Calculated properties

We ran PET-OMat-S (machine-learned potential) on ZrIr2Zn [P4/mmm] (+1.5% biaxial strain in the (110) plane) and found that its V/N is 16 Å³/atom.

When AgAl [P4/nmm] is calculated with PET-OMAD-S (machine-learned potential), the highest zone-center phonon frequency of the computed cell is 311.3 cm^-1.

When Mn2CoGe [F-43m] is calculated with HSE06 (remark: doubtful: the run may have ended in a false, metastable or unconverged electronic or spin state), the net spin moment is 2.3 Bohr magnetons per atom. When it is measured, the saturation moment per atom is 0.7475 μB (polycrystal, 5 K, SQUID).

We ran r²SCAN on Ca2Ta2O7 [Fd-3m] (remark: without LO-TO splitting) and found that its highest Γ-point phonon frequency is 911 cm^-1.

We ran CHGNet 0.3.0 (machine-learned potential) on tetragonal YC2 [I4/mmm] (+2% uniaxial strain along [110], other dimensions held) and found that its frequency of the lowest Γ-point optical mode (negative values denote imaginary frequencies) is 62.66 cm^-1.

We ran HSE06 on cubic perovskite SrFeO3 (uniaxial strain ∥ [001]: +4.5%) (remark: without LO-TO splitting) and found that its highest Γ-point phonon frequency is 544 cm^-1. As measured, unstrained SrFeO3 (cubic perovskite, Pm-3m) has a highest zone-centre phonon of 559 cm⁻¹ (300 K, far-infrared ellipsometry).

When MnAl [Pm-3m] (-1.6% biaxial strain in the (110) plane) is calculated with optPBE-vdW, the D(E) averaged from about 0.2 eV below to about 0.2 eV above E_F is 1.060 states/eV per atom, the ⟨v_F⟩ is 2.585 10⁵ m/s, the spin polarization near E_F is -82.69 %, the largest local magnetic moment (spin contribution) is 1.834 Bohr magnetons and the mean in-plane stress (negative in compression) is -4.528 GPa. Experiment gives unstrained MnAl (τ, P4/mmm) an ordered moment of 1.94 μB (for Mn).

When CdI2-type SiS2 [P-3m1] is calculated with optB88-vdW, the frequency of the lowest Γ-point optical mode (negative values denote imaginary frequencies) is 225.4 cm^-1.

When Mg2Zn3O5 [I4/mmm] is calculated with PBEsol (remark: without LO-TO splitting), the highest Γ-point phonon frequency is 587 cm^-1.

When TiMoRu3Co3 [P4mm] is calculated with PBEsol, the D(E) averaged from about 0.2 eV below to about 0.2 eV above E_F is 1.136 states/eV per atom, the polycrystalline shear modulus in the Voigt-Reuss-Hill approximation is 132.2 GPa, the Young's modulus E in the Hill approximation is 342.5 GPa, the elastic stiffness constant C11 is 389.8 GPa, the elastic stiffness constant C12 is 224.2 GPa and the elastic stiffness constant C13 is 223.1 GPa.

When ScAlN2 [I4_1/amd] (under biaxial strain of -1.5% in the (110) plane) is calculated with r²SCAN, the frequency of the lowest Γ-point optical mode (negative values denote imaginary frequencies) is 89.86 cm^-1.

We ran r2SCAN+rVV10 on Bi2CrAlO6 [R3] (fixed Bi2CrGaO6 cell) and found that its largest local magnetic moment (spin contribution) is 2.549 Bohr magnetons.

We ran PET-MAD-S 1.6 (machine-learned potential) on RhSn2 [Fm-3m] and found that its V/N is 21 Å³/atom. Experimentally, RhSn2 (I4/mcm) has a volume of 19.25 Å³/atom (diffraction).

We ran PET-MAD-S 1.6 (machine-learned potential) on GeSi5 [Imm2] (-2.25% uniaxial strain along [010]) and found that its orientation-averaged phonon thermal conductivity at room temperature is 65.78 W/m-K and its average κ_L at room temperature (isotopically pure) is 72.34 W/m-K.

We ran vdW-DF2 on NaLuO2 [R3m] and found that its calculated lowest direct band-gap energy E_dir is 3.343 eV.

When Zr3SSeTe4 [P3m1] is calculated with LDA, the V/N is 26 Å³/atom.

When Zn2SSe [P-4m2] is calculated with PBEsol+U, the V/N is 20 Å³/atom.

When Rb2CuAuC4 [Pmmm] (P = 0.5 GPa) is calculated with GW (G0W0@HSE06), the calculated lowest direct band-gap energy E_dir is 3.681 eV.

When In5P2AsNSb [Cm] is calculated with BLYP, the D(E) averaged from about 0.4 eV below to about 0.4 eV above E_F is 0.081 states/eV per atom.

When V2CSn [R-3m] is calculated with HSE06, the D(E) averaged from about 0.2 eV below to about 0.2 eV above E_F is 0.517 states/eV per atom and the ⟨v_F⟩ is 5.030 10⁵ m/s.

When Pt5Al3 [Cmmm] is calculated with rMS-RPBEl, the D(E) averaged from about 0.2 eV below to about 0.2 eV above E_F is 0.312 states/eV per atom.

When 2H-GaP (under biaxial strain of +1.2% in the (10-10) plane) is calculated with PET-OMAD-S (machine-learned potential), the V/N is 20 Å³/atom. When unstrained GaP (F-43m) is measured, the volume is 20.24 Å³/atom (diffraction).

When Ca2Sn3O8 [C2/m] (uniaxial strain ∥ [010]: -1%) is calculated with PET-OMAD-S (machine-learned potential), the V/N is 14 Å³/atom.

When CsRbCu4V2S8 [Pm] is calculated with PBEsol, the transverse elastic wave velocity in the polycrystal is 1.763 km s⁻¹ and the Θ_D (elastic) is 207.0 K.

We ran EAM (force field) on Ti2WCu6 [P6/mmm] and found that its frequency of the lowest Γ-point optical mode (negative values denote imaginary frequencies) is -46.17 cm^-1.

We ran HSE06 on Cd2Mg2S3Se [Pmm2] and found that its formation energy from the elements is -1.2 eV atom⁻¹.

When Zr3C2N [P-3m1] is calculated with r²SCAN, the ρλ along the c-axis is 25.84 10⁻¹⁶ Ω m².

We ran r²SCAN on Nb2WSi6 [C222] and found that its calculated density is 7.030 g/cm^3, its mean NN distance is 2.550 Å, its a-axis lattice constant is 4.720 Å, its b lattice parameter is 8.249 Å, its cell length c is 6.530 Å and its average distance from the Nb site to its 10 nearest neighbors is 2.681 Å.

When Hf2GaN [P6_3/mmc] (+1.5% uniaxial deformation along [1-100], cell otherwise fixed) is calculated with PET-OMat-S (machine-learned potential), the E_strained − E_unstrained is 2.826 meV/atom and the longitudinal stress in uniaxial tension (+) or compression (−) is 3.821 GPa.

When InCu [P63/mmc] (at 10 GPa) is calculated with LDA, the D(E) averaged from about 0.2 eV below to about 0.2 eV above E_F is 0.420 states/eV per atom and the ⟨v_F⟩ is 10.53 10⁵ m/s.

We ran r²SCAN on NiAl2 [P2_1/m] and found that its D(E) averaged from about 0.2 eV below to about 0.2 eV above E_F is 0.430 states/eV per atom, its polarization-averaged intraband plasma energy is 4.559 eV and its direction-averaged ρλ is 12.65 10⁻¹⁶ Ω m².

We ran HSE06 on Cs2KNaOI2 [Immm] (under biaxial strain of +2.4% in the (001) plane) and found that its calculated band gap is 2.7 eV.